First-principles data

SevenNet-0 (machine-learned potential) gives WAlB3 in Cm, No. 8 an E_f of -0.23 eV atom⁻¹. DFT-PBE gives Pd6GeSi2 in P-6, No. 174 an E_f of -0.65 eV atom⁻¹. PET-OMat-S (machine-learned potential) gives Fe5Ni in Cmmm, No. 65 an E_f of 0.02 eV atom⁻¹. DFT-PBEsol gives Zn4SSe3 in R3m, No. 160 an E_f of -0.70 eV atom⁻¹. r2SCAN+D3(BJ) gives Rb5AgSe3 in P-62m, No. 189 (remark: doubtful: it includes the strain energy of another functional's geometry) an E_f of -0.99 eV atom⁻¹. rev-vdW-DF2 gives TaB2 in P63/mmc, No. 194 (remark: doubtful: it includes the strain energy of another functional's geometry) an E_f of -0.67 eV atom⁻¹. Measurements on TaB2 (P6/mmm) find a formation enthalpy of -188.7 kJ/mol (298 K, fluorine bomb calorimetry). optB88-vdW gives InSb in Cmcm, No. 63 an E_f of -0.02 eV atom⁻¹. In experiments on InSb (zincblende, F-43m), the formation enthalpy is -0.152 eV/atom (298 K). DFT-PBE gives HfWO5 in Pmn21, No. 31 an E_f of -2.71 eV atom⁻¹.